monoclinic CoPt$_3$ (C2/m), +3.6% equibiaxial strain in (001)
functional: LDA
magnetic moment per atom: 0.7 μB/atom
experimental value: unstrained Co0.25Pt0.75 (Pm-3m): saturation moment per atom 0.61 μB

cubic MnRu$_2$As (Fm$\bar{3}$m)
functional: r²SCAN+rVV10
magnetic moment per atom: 1.0 μB/atom

rhombohedral KGdTe$_2$ (R$\bar{3}$m)
functional: LDA+U
magnetic moment per atom: 1.8 μB/atom

monoclinic Ni$_6$Au$_3$ZnCu$_2$ (C2/m)
functional: r²SCAN
magnetic moment per atom: 0.3 μB/atom

monoclinic Ba$_2$V$_3$O$_9$ (P2$_1$)
functional: HSE12
magnetic moment per atom: 0.1 μB/atom

cubic ScTiFe$_4$ (F$\bar{4}$3m)
functional: AM05
remark: doubtful
magnetic moment per atom: 0.9 μB/atom

rhombohedral FeRh$_2$In (R$\bar{3}$m), +1% equibiaxial strain in (0001)
functional: r²SCAN
remark: not the ground state
magnetic moment per atom: 0.0 μB/atom

tetragonal Hf$_3$VC$_2$N$_2$ (P4mm)
functional: r²SCAN+SOC
magnetic moment per atom: 0.2 μB/atom

Ca2VO4 (I4/mmm), on the lattice of Sr2VO4
functional: TM
magnetic moment per atom: 0.1 μB/atom

theta-manganese mononitride, uniaxial ε_[110] = +3%, ε$_⊥$ = 0
functional: r²SCAN+rVV10
magnetic moment per atom: 0.0 μB/atom

rhombohedral KFePb$_2$O$_6$ (R3)
functional: PBEsol+SOC
remark: not the ground state
magnetic moment per atom: 0.3 μB/atom

rhombohedral VGaF$_6$ (R$\bar{3}$), +1.5% equibiaxial strain in (0001)
functional: LDA
remark: doubtful: it relaxed to a cell whose proportions differ from the given one's by over 8%
magnetic moment per atom: 0.2 μB/atom

tetragonal HfNbMn$_2$ (P4/mmm)
functional: LDA
magnetic moment per atom: 0.0 μB/atom

L12 TiCo$_3$ (Pm$\bar{3}$m), -0.75% equibiaxial strain in (001)
functional: r²SCAN
remark: doubtful
magnetic moment per atom: 0.7 μB/atom

fct CoPt, uniaxial [001] strain of +2%
functional: revTPSS
magnetic moment per atom: 1.1 μB/atom
experimental value: unstrained CoPt (P4/mmm): net moment 1.2 μB/atom

Sr3NiO4 (R-3c)
functional: r²SCAN
magnetic moment per atom: 0.2 μB/atom

Cu3AgBr4Cl4 (C2/m)
functional: OFR2
magnetic moment per atom: 0.2 μB/atom

orthorhombic IrPdO$_4$ (Cmmm), +1.5% equibiaxial strain in (001)
functional: AM05
magnetic moment per atom: 0.0 μB/atom

orthorhombic Mn$_5$As (Cmmm), constrained to the Co$_5$As lattice
functional: r²SCAN
remark: doubtful
magnetic moment per atom: 0.5 μB/atom

La2Mn2O3Te2 (I4/mmm), -1.6% biaxial strain in the (100) plane
functional: TPSS
magnetic moment per atom: 0.0 μB/atom

hexagonal Cr$_3$N (P$\bar{6}$m2)
functional: GGA-PBEsol
magnetic moment per atom: 0.1 μB/atom

tetragonal Rh$_2$NiSb (I4/mmm)
functional: PBEsol+SOC
magnetic moment per atom: 0.1 μB/atom

trigonal SrFe$_2$Sb$_2$ (P$\bar{3}$m1)
functional: HSE
remark: doubtful: it relaxed to a cell whose proportions differ from the given one's by over 8%
magnetic moment per atom: 1.4 μB/atom

orthorhombic Zr$_2$TiCu$_2$In$_3$ (Amm2)
functional: HSE03
magnetic moment per atom: 0.1 μB/atom